Computed values

compound & space group & system & expt. & method & remark & result \\
\hline
C$_2$GeTi$_3$ & P6$_3$/mmc & - & - & PBE & the same as without the splitting, since it is a metal in PBE & highest phonon at Γ with LO-TO splitting 658 cm⁻¹ \\
B1 sodium fluoride & - & using the r²SCAN-relaxed structure & band gap 11.5 eV & PBE0 & - & calculated band gap 9.40 eV \\
nickelous sulfate (NiSO$_4$) & Cmcm & - & volume 10.68 Å³/atom (diffraction) & AM05 & - & volume 10.6 Å³ per atom \\
LaTi2Al20 & Fd-3m & - & - & AM05 & - & formation energy -0.24 eV per atom \\
cubic cobalt diselenide & Pa$\bar{3}$ & - & a = 5.866 Å (pyrite) & OFR2 & - & lattice constant a 5.803 Å \\
tetragonal Mo5Si3 & I4/mcm & - & a = 9.648, c = 4.903 Å (tetragonal D8m (W5Si3 type), 300 K, powder XRD refinement) & revPBE+D3 & - & lattice constant a 9.539 Å; lattice constant c 4.826 Å \\
diamond cubic elemental tin & - & - & bulk modulus 42.5 GPa (semiconducting form) & HSE06+D3 & - & bulk modulus 49 GPa \\
spinel manganous ferrite & - & - & a = 8.478 Å (powder XRD) & r2SCAN0 & - & lattice constant a 8.482 Å \\
beta-germanium disulphide & P2$_1$/c & - & volume 25.78 Å³/atom (diffraction) & rVV10 & - & volume 25.9 Å³ per atom \\
bismuth orthogermanate (Bi$_4$Ge$_3$O$_{12}$) & I$\bar{4}$3d & using the r²SCAN-relaxed structure & band gap 4.1 eV (eulytite, 298 K, approximate value) & G₀W₀@r2SCAN, plus r2SCAN's shift by spin-orbit coupling & - & calculated band gap 5.16 eV \\
cubic SrTiO3 & Pm-3m & - & bulk modulus 174.1 GPa (perovskite, cubic, 298 K, adiabatic, from single-crystal elastic constants, ultrasonic pulse) & B3LYP & - & bulk modulus 183 GPa \\
AlSc$_2$ & P6$_3$/mmc & - & - & revPBE+D3 & - & spin moment of Sc 0.00 μB \\
Ag$_2$Cs$_2$S$_4$Ti & P4$_2$/mcm & - & - & BEEF-vdW & - & formation energy -1.05 eV per atom \\
cubic trihafnium tetranitride & - & - & - & revPBE & - & formation energy -1.34 eV per atom \\
Bi$_{12}$O$_{20}$Ti & I23 & - & a = 10.188 Å (X-ray diffraction) & AM05 & - & lattice constant a 10.203 Å \\
Zr2Co & I4/mcm & - & formation enthalpy -79.3 kJ/mol (by direct synthesis calorimetry) & rev-vdW-DF2 & - & formation energy -0.29 eV per atom \\
dolomite CaMg(CO3)2 & R-3 & - & static permittivity 6.8 (dolomite, at GHz frequency) & r2SCAN+rVV10 & - & static dielectric constant 7.4 \\
rocksalt rubidium fluoride & - & - & formation enthalpy -549 kJ/mol (298 K) & r2SCAN+rVV10 & - & formation energy -2.92 eV per atom \\
trizinc diarsenide (Zn$_3$As$_2$) & P4$_2$/nmc & - & volume 20.33 Å³/atom (diffraction) & BEEF-vdW & - & volume 21.9 Å³ per atom \\
CdSe$_4$SnTl$_2$ & I$\bar{4}$2m & - & a = 8.049, c = 6.857 Å (polycrystal, powder X-ray diffraction) & PBEsol & - & lattice constant a 7.974 Å \\
orthorhombic perovskite sodium trifluoromanganate & - & - & - & r2SCAN+D3 & - & calculated least direct gap 3.27 eV \\
Cu12Sb4S13 & I-43m & - & a = 10.327 Å (tetrahedrite, 298 K, X-ray diffraction) & r2SCAN0 & - & lattice constant a 10.350 Å \\
A15 triniobium aluminide & - & - & - & HSE06 & - & spin moment of Nb 0.00 μB \\
rutile germanium(IV) oxide & - & - & a = 4.396 Å (298 K, X-ray powder diffraction) & HSEsol & - & lattice constant a 4.373 Å; lattice constant c 2.849 Å \\
Ce$_3$Ga$_3$Ge$_2$O$_{10}$S$_3$ & P$\bar{6}$2c & - & - & AM05 & - & lattice constant a 10.099 Å; lattice constant c 7.343 Å \\
plumbous oxide (PbO) & P4/nmm & - & band gap 1.9 eV (tetragonal, indirect) & HSE06+D3 & - & calculated band gap 1.76 eV \\
NbSe3 & P21/m & - & - & r2SCAN & - & magnetic moment 0.00 μB per atom \\
CdCu$_3$O$_{12}$Ti$_4$ & Im$\bar{3}$ & - & - & r2SCAN+rVV10 & in its own antiferromagnetic order & magnetic moment 0.00 μB per atom \\
γ(H)-Bi$_2$MoO$_6$ & - & - & Bi2MoO6 (Pca21): volume 13.62 Å³/atom (diffraction) & r2SCAN+D3 & D3 may have made this false & volume 14.9 Å³ per atom \\
CaZn$_2$ & Imma & - & - & r2SCAN & - & volume 20.6 Å³ per atom \\
hcp elemental gadolinium & - & - & a = 3.634, c = 5.781 Å (hcp) & PBE & - & lattice constant a 3.618 Å; lattice constant c 5.802 Å \\
CsCl-type HfRh & - & - & - & rev-vdW-DF2 & - & spin moment of Rh 0.00 μB \\